Computed values

orthorhombic BaTiO3, -1.2% biaxial strain in the (100) plane; rigid-ion Morse (force field) (remark: doubtful); lowest optical-branch frequency at the BZ center (negative for an imaginary mode): 194.0 cm^-1
ordered Hf0.5Ti0.5O2 [P4/mmm], on the lattice of HfZrO4; r²SCAN; lowest optical-branch frequency at the BZ center (negative for an imaginary mode): -331.8 cm^-1; orientationally averaged electronic relative permittivity ε_r,∞: 7.170; directionally averaged long-wavelength refractive index: 2.678 [experiment: Hf0.5Ti0.5O2 (orthorhombic, Pbcn): refractive index = 2.2 (film, at 550 nm, annealed, XPS Hf:Ti 0.38:0.62)]
ordered In0.5Al0.5P [P3m1], +1% biaxial strain in the (11-20) plane; GGA-PBEsol; lowest optical-branch frequency at the BZ center (negative for an imaginary mode): 74.30 cm^-1; orientationally averaged electronic relative permittivity ε_r,∞: 9.444; directionally averaged long-wavelength refractive index: 3.073 [experiment: In0.5Al0.5P (alloy, F-43m): refractive index = 2.9251 (film, at 1735.21 nm, spectroscopic ellipsometry at 1.735 µm)]
titanium tantalum vanadium silicide Ti2TaVSi4 [Pmm2]; SevenNet-0 (machine-learned potential) (remark: doubtful: it relaxed to a cell whose proportions differ from the given one's by over 8%); lowest optical-branch frequency at the BZ center (negative for an imaginary mode): 97.87 cm^-1
gallium aluminum oxide GaAlO3 [R-3]; GGA-PBE; lowest optical-branch frequency at the BZ center (negative for an imaginary mode): 167.4 cm^-1
zincblende AlAs [F-43m], -3% biaxial strain in the (001) plane, other dimensions held; GGA-PBE; lowest optical-branch frequency at the BZ center (negative for an imaginary mode): 369.0 cm^-1; orientationally averaged electronic relative permittivity ε_r,∞: 9.208 [experiment: unstrained AlAs (F-43m): electronic permittivity = 8.16 (300 K)]
platinum zinc silicide Pt5ZnSi [P4/mmm]; LDA; lowest optical-branch frequency at the BZ center (negative for an imaginary mode): 62.03 cm^-1
NiAs-type TiAs, +1.6% biaxial strain in the (0001) plane, other dimensions held; GGA-PBEsol; lowest optical-branch frequency at the BZ center (negative for an imaginary mode): 183.0 cm^-1
ZnS [P63/mmc], on the lattice of NiS; CHGNet 0.3.0 (machine-learned potential); lowest optical-branch frequency at the BZ center (negative for an imaginary mode): 149.3 cm^-1
thallium lead iodide TlPbI3 [Pm-3m]; GGA-PBE; lowest optical-branch frequency at the BZ center (negative for an imaginary mode): -38.21 cm^-1
Hf3Ta2 [P3m1]; PET-OMAD-S (machine-learned potential); lowest optical-branch frequency at the BZ center (negative for an imaginary mode): -31.70 cm^-1
KPCO [R3m]; GGA-PBEsol; lowest optical-branch frequency at the BZ center (negative for an imaginary mode): 70.40 cm^-1; orientationally averaged electronic relative permittivity ε_r,∞: 2.658; directionally averaged long-wavelength refractive index: 1.630; Δn (n_e − n_o): 0.301
GeTi2O6 [C222]; rigid-ion Morse (force field); lowest optical-branch frequency at the BZ center (negative for an imaginary mode): 13.25 cm^-1
ordered Mg0.5Cd0.5Te [R3m]; GGA-PBE; lowest optical-branch frequency at the BZ center (negative for an imaginary mode): 23.20 cm^-1
Li-Zn-Sn compound LiZnSn2 [P-3m1]; MACE-MPA-0 (machine-learned potential); lowest optical-branch frequency at the BZ center (negative for an imaginary mode): 68.24 cm^-1
lanthanum scandium aluminum oxide LaScAl2O6 [R32]; SevenNet-l3i5 (machine-learned potential); lowest optical-branch frequency at the BZ center (negative for an imaginary mode): -198.0 cm^-1
Ag2HgSiTe4 [I-42m]; GGA-PBEsol; lowest optical-branch frequency at the BZ center (negative for an imaginary mode): 22.78 cm^-1
Ti-W compound TiW [Cmmm]; PET-MAD-S 1.6 (machine-learned potential); lowest optical-branch frequency at the BZ center (negative for an imaginary mode): 141.1 cm^-1
ordered Ge0.5Si0.5O2 [Cmmm], -1% uniaxial strain along [001]; rigid-ion Morse (force field); lowest optical-branch frequency at the BZ center (negative for an imaginary mode): 215.7 cm^-1
CaF2-type NiSi2, +1.2% uniaxial strain along [001]; GFN1-xTB (tight binding); lowest optical-branch frequency at the BZ center (negative for an imaginary mode): 167.9 cm^-1
H2NiO2 [P-3m1]; r2SCAN+rVV10; lowest optical-branch frequency at the BZ center (negative for an imaginary mode): 332.3 cm^-1
Au2HgSiTe4 [I-42m]; MACE-MPA-0+D3(BJ) (machine-learned potential); lowest optical-branch frequency at the BZ center (negative for an imaginary mode): 13.89 cm^-1
In3GaPSb2As [Pmm2]; PET-OMat-S (machine-learned potential); lowest optical-branch frequency at the BZ center (negative for an imaginary mode): 42.99 cm^-1
copper lead arsenide CuPbAs [P4_2/mmc]; GGA-PBEsol; lowest optical-branch frequency at the BZ center (negative for an imaginary mode): -83.24 cm^-1
YGaO3 [R32]; MACE-MPA-0 (machine-learned potential); lowest optical-branch frequency at the BZ center (negative for an imaginary mode): 120.6 cm^-1
ScNbO4 [P-4m2]; SevenNet-0 (machine-learned potential); lowest optical-branch frequency at the BZ center (negative for an imaginary mode): -113.7 cm^-1
PbGeC2 [P-4m2], +1% uniaxial strain along [110]; GGA-PBEsol; lowest optical-branch frequency at the BZ center (negative for an imaginary mode): 134.6 cm^-1
Pt-Ag compound PtAg3 [Pm-3m], +2.25% biaxial strain in the (001) plane; EAM (force field); lowest optical-branch frequency at the BZ center (negative for an imaginary mode): 87.71 cm^-1
In5GaN6 [Cm]; GFN1-xTB (tight binding); lowest optical-branch frequency at the BZ center (negative for an imaginary mode): 68.68 cm^-1
ordered Sn0.25Ge0.25Si0.5O2 [Cmm2]; rigid-ion Morse (force field); lowest optical-branch frequency at the BZ center (negative for an imaginary mode): -47.56 cm^-1
ordered In0.2Ga0.8As [R3m]; MACE-MPA-0 (machine-learned potential); lowest optical-branch frequency at the BZ center (negative for an imaginary mode): 35.49 cm^-1
fluorite-type CoSi2, +1.5% shear strain between [001] and [110]; GGA-PBE; lowest optical-branch frequency at the BZ center (negative for an imaginary mode): 320.3 cm^-1